DFT results

Q: What does hybrid DFT (HSE06) give for strontium gallium arsenide (Sr3Ga2As4) in C2/m, #12 (remark: doubtful)?
A: The calculated direct band gap is 0.610 eV.

Q: What does hybrid DFT (HSE06) give for In2AlP2As in I-4m2, #119 (under biaxial strain of -0.8% in the (001) plane)?
A: The calculated direct band gap is 1.744 eV.

Task: estimate the hybrid DFT (HSE06) result for Cs2SbOCl5 in I4mm.
Answer: calculated direct band gap 2.893 eV

Q: What does PBEsol+D3 give for barium tin sulfide (Ba2SnS4) in Ama2, #40?
A: The calculated direct band gap is 2.419 eV.

Q: What does DFT (LDA) give for strontium tin lead telluride (SrSnPbTe3) in Imm2, #44?
A: The calculated direct band gap is 1.084 eV.

Q: What does RS-DDH give for scandium indium gallium oxide (Sc2InGaO6) in P-3m1, #164?
A: The calculated direct band gap is 4.130 eV.

Task: estimate the hybrid DFT (HSE06) result for Al4SiC4 in P63mc (+2% uniaxial strain along [1-100]).
Answer: calculated direct band gap 2.560 eV, strain energy Es 4.607 meV atom⁻¹ and uniaxial stress σ (positive in tension) 6.569 GPa
In the lab, unstrained Al4SiC4 (hexagonal wurtzite-type Al4SiC4, P63mc) shows a smallest direct gap of 3.2 eV (phase modulated spectroscopic ellipsometry).

Q: What does optB86b-vdW give for Ge7Si3 in R3m, #160 ((11-20) biaxial strain, ε∥ = +2.4%, ε⊥ = 0) (remark: doubtful: the gap is so narrow that the bands may be crossed or inverted)?
A: The calculated direct band gap is 0.186 eV.

Q: What does r2SCAN+D3(BJ) give for rhombohedral Bi2Te3 in R-3m?
A: The calculated direct band gap is 0.711 eV.
Experiment gives it a smallest direct gap of 0.18 eV.

Task: estimate the DD-RSH-CAM result for TeSO6 in R-3.
Answer: calculated direct band gap 4.155 eV

Task: estimate the DD-r2SCANH result for PbCd3SeTe3 in Pmm2, #25.
Answer: calculated direct band gap 2.548 eV

Q: What does WC give for barium strontium calcium oxide (Ba2SrCaO4) in P2/m, #10 (+5.4% [100]/[010] shear strain)?
A: The calculated direct band gap is 2.220 eV.

Q: What does GW (G0W0 from HSE06) give for SrB2SiS6 in P1, #1 (in the BaB2SiS6 lattice)?
A: The calculated direct band gap is 4.659 eV.

Q: What does hybrid DFT (HSE06) give for magnesium mercury beryllium sulfide (MgHgBeS3) in Imm2, #44 (under biaxial strain of -3% in the (001) plane)?
A: The calculated direct band gap is 2.535 eV, the strain energy Es is 9.746 meV atom⁻¹ and the ⟨σ∥⟩ (tension positive) is -2.623 GPa.

Q: What does hybrid DFT (HSE06) give for scheelite-type ZrSiO4 (P = 10 GPa)?
A: The calculated direct band gap is 6.197 eV.

Q: What does DFT (LDA) give for AlSbO4 in P3_121, #152 (in the AlAsO4 lattice)?
A: The calculated direct band gap is 2.542 eV.